Ti$_6$AlSiC$_4$ (#187) / MACE-MPA-0 (machine-learned potential) / cell volume per atom 12.4 Å^3/atom
NaBiTi$_2$O$_6$ (sodium bismuth titanate) (#99), +1.5% biaxial strain in the (001) plane / DFT (PBE) (remark: doubtful) / CBM effective mass 0.83 m_0
TiO2 (P6422), -1% biaxial strain in the (0001) plane / DFT (PBEsol) / CBM effective mass 1.16 m_0 [experiment: unstrained TiO2 (anatase, I41/amd): electron mass = 1 m_e (single crystal)]
CsLi2Sb (Fm-3m) / r2SCAN meta-GGA / E$_f$ -0.44 eV/atom
LuRbTe$_2$ (#140) / HSE06@PBE / calculated direct band gap 2.567 eV
PbTiO$_3$ (lead titanate) (#160) / DFT (PBE) / cell volume per atom 12.9 Å^3/atom [experiment: PbTiO3 (P4mm): volume = 12.62 Å³/atom (298 K, diffraction)]
Sc$_2$O$_2$S (scandium oxysulfide) (#194), +1% uniaxial strain along [1-100] / DFT (PBEsol) / calculated band gap E$_g$ 1.92 eV
fcc nickel / PET-OMat-S (machine-learned potential) / K$_0$ 207 GPa [experiment: bulk modulus = 176 GPa (fcc, commercial purity)]
Mg$_2$SSe (#115) / DFT (PBE) / unit-cell parameter a 4.132 Å / unit-cell edge length c 5.835 Å / theoretical density 2.661 g/cm³ / average nearest-neighbour interatomic distance 2.507 Å
CaMnSn (#129) / LAK (remark: not the ground state) / average DOS within approximately ±0.2 eV of the Fermi level 0.562 states/eV per atom / spin polarization around the Fermi energy -39.48 % / maximum spin magnetic moment on a single atom 3.969 Bohr magnetons
TaNbO5 (Pm) / DFT-LDA (remark: doubtful) / hole effective mass m$_h$* harmonically averaged over directions 1.998 m_0
GaAl$_3$Sb$_4$ (#115), at 4 GPa / DFT-LDA / unit-cell parameter a 4.240 Å / unit-cell edge length c 11.95 Å / theoretical density 4.932 g/cm³ / average nearest-neighbour interatomic distance 2.591 Å / smallest first-neighbour distance of antimony 2.580 Å / longest Sb–neighbour distance in the first coordination sphere 2.598 Å
Ru$_2$Rh (#71) / DFT (PBE) / average DOS within approximately ±0.2 eV of the Fermi level 1.121 states/eV per atom / average band velocity magnitude at E$_F$ 4.728 10⁵ m/s / isotropically averaged Drude plasma energy 8.041 eV / direction-averaged ρλ 4.773 10⁻¹⁶ Ω m²
CO$_2$ (carbon dioxide) (#225) / DFT (PBEsol) / calculated band gap E$_g$ 0.00 eV
HfSnGe2O8 (I-4) / AM05 (remark: doubtful) / hole effective mass m$_h$* harmonically averaged over directions 4.648 m_0
Fe2CoPt5Ni2 (P4mm), -1% biaxial strain in the (100) plane / DFT (PBE) / average DOS within approximately ±0.2 eV of the Fermi level 1.081 states/eV per atom / spin polarization around the Fermi energy -45.95 % / maximum spin magnetic moment on a single atom 2.938 Bohr magnetons / strain energy per atom 3.535 meV/atom / average in-plane stress (tensile positive) -4.131 GPa